According to MACE-MPA-0+D3(BJ) (machine-learned potential), cubic perovskite strontium stannate has a polycrystalline longitudinal elastic wave velocity vl of 6.555 km/s, a transverse sound velocity vt of the polycrystalline aggregate of 3.789 km/s and a Debye characteristic temperature from elastic data of 524.5 K. According to PBE, ZrSc2N3 (Immm, orthorhombic) has an electronic DOS in a window of about ±0.4 eV centered on the Fermi energy of 0.184 states/eV per atom. According to r²SCAN+rVV10, a neutral N interstitial in w-BN (P63mc) (36-atom cell, N-rich) (remark: doubtful: it includes the strain energy of another functional's geometry) has an E_f of 9.09 eV. At the PBE0@PBE level, CsYHgS3 (Cmcm) shows a calculated bandgap energy of 3.71 eV. At the PBE level, double perovskite Cs2InBiCl6 shows a cell volume per atom of 37.8 Å3/atom. According to r²SCAN+D3(BJ), a sheet of BiSbSe2Te (R3m, rhombohedral) (1L) has an E_form of -0.21 eV per atom. According to SevenNet-l3i5 (machine-learned potential), ZrTi4N5 (Immm, orthorhombic) has an isotropic shear modulus μ (Hill approximation) of 140.9 GPa and an E_VRH of 362.2 GPa. According to PBE, neutral interstitial Al (Al(i)) in wurtzite aluminum nitride (48-atom simulation cell, Al-rich chemical potentials) has an E_f of 9.45 eV. At the PET-OMat-S (machine-learned potential) level, Mg2In4SbAs (Cc, monoclinic) shows an isotropic shear modulus μ (Hill approximation) of 7.19 GPa, an E_VRH of 19.88 GPa and a highest Gamma-point phonon wavenumber of the calculated cell of 253.7 cm^-1. At the MACE-MPA-0 (machine-learned potential) level, a (11-20)-oriented surface of IrPtAl3 (P3m1, trigonal) (4.2 Å thick film) shows a surface energy σ of 1.43 J/m^2. At the PBEsol level, a (101)-oriented surface of europium iron arsenide (I4/mmm, tetragonal) (3.7 Å thick film) shows a net magnetization of 2.11 μ_B/atom. At the HSE06 level, a substitutional In impurity at the Mg site (InMg) in BaMg2Bi2 (P-3m1, trigonal) (biaxial ε∥ = +1.5% on (0001), 16.7% In) (remark: doubtful) shows a net spin magnetic moment per cell of 0.250 μB and a largest single-site spin moment (m_max) of 0.022 μB. According to LDA, Au2WS4 (P-42m) has a calculated smallest direct gap of 0.903 eV. At the vdW-DF-cx level, a sheet of HfTaSe4 (P2/m) (1 layer) shows an E_vac − EF of 5.00 eV. At the r2SCAN level, a substitutional N impurity at the O site (NO) (next to 1 Mg and 3 Zn) in MgZnO2 (P3m1, trigonal) (5.56% N doping) shows a net spin magnetic moment per cell of 1 μB and a largest single-site spin moment (m_max) of 0.560 μB. At the TPSS level, a neutral missing Bi atom (VBi) (site 2 of 3) in a sheet of Bi3SbSe6 (20 atoms/cell) shows a largest single-site spin moment (m_max) of 0.124 μB. At the PBE level, a neutral missing O atom (VO) (site 2 of 3) in Mg4MnO5 (R-3m, rhombohedral) (40 atoms/cell) (remark: doubtful: the moment doesn't fit the electron count, so bands are partly filled on this k-mesh) shows a calculated max. energy gap near EF of 0.211 eV and a calculated ε(lowest unoccupied) − ε(highest occupied) of 0.000 eV. According to PBE, a (010)-oriented surface of TaNb (Cmme, orthorhombic) (7.0 Å thick film) has an E_vac − EF of 4.67 eV. According to PET-OMat-S (machine-learned potential), TiCoPtAl (Pmmm, orthorhombic) has a bulk elastic modulus of 173 GPa. According to PBEsol, MgZnHg6SeSTe6 (R3m, rhombohedral) has an E_mix (ref. Zn2Hg6SeSTe6 and Mg2Hg6SeSTe6, both R3m) of 5.666 meV atom⁻¹. According to RPBE, C54 titanium disilicide (Fddd, orthorhombic) (remark: doubtful: it includes the strain energy of another functional's geometry) has an E_form of -0.51 eV per atom. When TiSi2 (Fddd) is measured, the formation enthalpy is -171 kJ/mol (solute-solvent drop calorimetry). According to LDA, a (11-20)-oriented surface of WC-type niobium nitride (7.3 Å thick film) has an electronic DOS in a window of about ±0.2 eV centered on the Fermi energy of 0.545 states/eV per atom. According to PBEsol, a (100)-oriented surface of TiNbO4 (Cmmm, orthorhombic) (9.9 Å thick film) has a surface energy σ of 0.95 J/m^2. According to PBE, a neutral missing Ge atom (VGe) in CaAl2CGe (P3m1, trigonal) (30-atom supercell, elemental reference states) has an E_f of 1.10 eV.